First-principles data

Q: What does LAK give for barium bismuthate (space group Pm-3m) (at 4 GPa)?
A: The cell volume per atom is 16.6 Å³ per atom.
When BaBiO3 (C2/m) at ambient pressure is measured, the volume is 16.35 Å³/atom (diffraction).

Task: estimate the DFT (PBEsol) result for Ni3FePt4 (space group P4/mmm).
Answer: cell volume per atom 13.0 Å³ per atom

Q: What does MS-B86bl give for Sr2Ni3 (space group P-3m1)?
A: The cell volume per atom is 25.4 Å³ per atom.

Task: estimate the DFT (PBEsol) result for MgPb3Sn2S6 (space group P3m1) (-0.5% biaxial strain in the (0001) plane).
Answer: strain energy 0.351 meV per atom and avg. in-plane stress (+ = tension) -0.445 GPa

Q: What does DFT (PBEsol) give for Ca2HfTi3Ir4 (space group C222)?
A: The E_f is -0.64 eV/atom.

Task: estimate the DFT (PBEsol) result for PrCoSi (space group P4/nmm).
Answer: cell volume per atom 17.5 Å³ per atom

Task: estimate the DFT (PBEsol) result for MgCuAlTe3 (space group Cm).
Answer: bulk modulus B 49 GPa

Task: estimate the optPBE-vdW result for CsCdInCl6 (space group P312).
Answer: lowest optical-branch frequency at the BZ center (negative for an imaginary mode) 39.91 cm^-1

Task: estimate the SevenNet-0 (machine-learned potential) result for Li3MgMo2Pd18 (space group I4mm).
Answer: lowest optical-branch frequency at the BZ center (negative for an imaginary mode) 31.93 cm^-1

Q: What does DFT (r2SCAN) give for NiTi (space group P-3) (-2% biaxial strain in the (0001) plane)?
A: The electronic density of states near the Fermi level (within about 0.4 eV) is 1.024 states/eV per atom, the strain energy is 5.779 meV per atom and the avg. in-plane stress (+ = tension) is -3.632 GPa.

Q: What does MACE-MPA-0 (machine-learned potential) give for YCo2Mg3 (space group P6/mmm) (remark: without LO-TO splitting)?
A: The top zone-centre optical mode is 396 cm^-1.

Q: What does DFT (r2SCAN) give for Cs2Li2RhO4 (space group Immm) (+3% biaxial strain in the (001) plane)?
A: The maximum local spin moment is 0.586 μB and the avg. in-plane stress (+ = tension) is 3.949 GPa.